crystal, space group, case, theory, remark, result, experiment
4H-SiC, -, "P_C defect (site 2 of 2), 1 out of 16", LDA, doubtful: it includes the strain energy of another functional's geometry, energy of substitution 2.7 eV, -
Ge2SbAuTe5, No. 156, -, rev-vdW-DF2, -, DOS near EF (about ±0.4 eV) 0.508 states/eV per atom, -
TiGeSi, Imm2, "(010) surface, 7.0 Å film", r²SCAN, -, DOS near EF (about ±0.2 eV) 0.510 states/eV per atom, -
NbC (niobium carbide), No. 139, "(001) biaxial strain, ε∥ = +1.6%", PBEsol, -, DOS near EF (about ±0.4 eV) 0.377 states/eV per atom, -
β-Ti3Au, No. 223, "Ag_Au defect, 25% Ag-doped", LDA, -, DOS near EF (about ±0.4 eV) 1.179 states/eV per atom, -
CsRbSBr3I3, R3m, -, PBEsol, -, ΔHf -0.9 eV/atom, -
AlN, P-6m2, "sheet, 2 layers", rVV10, doubtful, ionization potential (IP) 5.7 eV, "AlN (P63mc): ionisation energy = 9.5 eV (air-exposed epitaxial film, unchanged after sputter and anneal, synchrotron ARUPS)"
NbWSe2Te2, P-6m2, "neutral Se vacancy, 24-atom cell, from the pure elements", MACE-MPA-0 (machine-learned potential), doubtful: it includes the strain energy of another functional's geometry, E_form 3.0 eV, -
Hf2Zr2CN3, No. 160, "(11-20) slab, 4.8-Å-thick slab", PBEsol, -, average nearest-neighbor distance ⟨dNN⟩ 2.181 Å; film thickness t from the outermost nuclear positions 3.300 Å; smallest interatomic separation 2.102 Å, -
CaLa2RuO6 (calcium lanthanum ruthenium oxide), No. 148, "Fe_Ru defect, 1 out of 4", r²SCAN, -, calculated largest energy gap near the Fermi level 0.478 eV; calculated energy gap between occupied and unoccupied states 0.478 eV, -
Zr5Al2C3, C2/m, "Hf substituting for Zr (site 3 of 3), 1 in 15", r²SCAN, -, DOS near EF (about ±0.4 eV) 0.300 states/eV per atom, -
SrPb2F6 (strontium lead fluoride), No. 164, -, WC, -, calculated bandgap 4.7 eV, -
intermetallic Cu2Cd5, No. 194, "neutral V_Cu defect (12-fold site), 28-atom supercell, Cd-rich conditions", PBE, -, E_form 0.3 eV, -
Cd3Br4Cl2, P-1, "sheet, 2 layers", r²SCAN+D3(BJ), -, energy of cleavage 0.2 J/m^2, -
NiAs-type IrSn, No. 194, "(10-10) slab, 6.9-Å-thick slab", PBE, doubtful: it includes the strain energy of another functional's geometry, E_surf 1.1 J/m^2, -
WSTe, No. 160, "2D slab, 2 layers thick", r²SCAN+D3(BJ), -, average nearest-neighbor distance ⟨dNN⟩ 2.523 Å; geometric thickness (center to center of the outermost atoms) 10.08 Å; average spacing between neighboring layers 6.713 Å, -
intermetallic LiAg, No. 194, "(10-10) slab, 5.1-Å-thick slab", revPBE, -, DOS near EF (about ±0.2 eV) 0.332 states/eV per atom, -
hexagonal diamond Si, P63/mmc, "(0001) surface, 9.5 Å film, hydrogen-capped", PBE, -, calculated bandgap 0.9 eV, "bulk Si (4-layer polytype, P63/mmc): band gap = 1.2 eV (optical transmission)"
Au, No. 229, "(110) slab, 11.5-Å-thick slab", r²SCAN, -, electron work function 5.1 eV, "Au (fcc, Fm-3m): work function = 5.2 eV (single crystal, (110) face)"
MnFeP2, Pmn21, "neutral P-on-Mn antisite, 32-atom cell, from the pure elements", SevenNet-l3i5 (machine-learned potential), -, E_form 2.0 eV, -
ZrTaVSi6 (zirconium tantalum vanadium silicide), No. 3, -, PW91, doubtful: it includes the strain energy of another functional's geometry, energy relative to the composition-weighted average of ZrTa2Si6 and ZrV2Si6 in their C222 forms 6.375 meV atom⁻¹, -
2H-WSSe, P63mc, "sheet, 1 layer", LDA (VWN), -, calculated lowest direct bandgap 1.806 eV, "WSSe (alloy, P63/mmc): optical gap = 1.77 eV (1 layer, micro-photoluminescence peak)"
B2 CoGa, Pm-3m, "(110) surface, 10.2 Å film", r²SCAN+rVV10, -, DOS near EF (about ±0.2 eV) 0.622 states/eV per atom, -
TaNSe, No. 14, -, r²SCAN+rVV10, -, calculated bandgap 0.0 eV, -
SnGeSi6, No. 111, "P_Ge defect, 1 out of 4", PBE, -, energy of substitution 0.4 eV, -
ZrPtSi2 (zirconium platinum silicide), No. 26, "(010) slab, 13.9-Å-thick slab", r²SCAN, doubtful: it includes the strain energy of another functional's geometry, E_surf 2.4 J/m^2, -
BiSb3SeTe5, -, "neutral V_Te defect (site 2 of 5) in a sheet, 20-site supercell, all Δμ = 0 relative to the elemental phases", r²SCAN, doubtful: it includes the strain energy of another functional's geometry, E_form 1.4 eV, -
intermetallic FeCo2, No. 164, "(0001) slab, 12.1-Å-thick slab", PBE+D2, doubtful: it includes the strain energy of another functional's geometry, E_surf 3.0 J/m^2, -
beta-Si3N4, -, "neutral V_Si defect, 28 atoms per supercell", PBEsol, -, average outward displacement of the defect's nearest neighbors 0.108 Å; maximum atomic displacement in the host lattice 0.155 Å, -
WMo3Se8 (tungsten molybdenum selenide), No. 187, "Nb_Mo defect (site 1 of 2), 1 out of 9", PBE0, -, calculated largest energy gap near the Fermi level 1.009 eV; calculated energy gap between occupied and unoccupied states 0.000 eV, -
Bi4TeSe2, No. 12, -, LDA, -, calculated bandgap 0.0 eV, -
FePd, R-3m, "Ni substituting for Pd, 6.25% Ni", PBEsol, -, "a-axis length 2.666 Å; unit cell dimension c 12.87 Å; doped-site bond distance d_avg, averaged over the 12 nearest neighbours 2.615 Å; per-atom volume change ΔV/V0 -0.960 %", -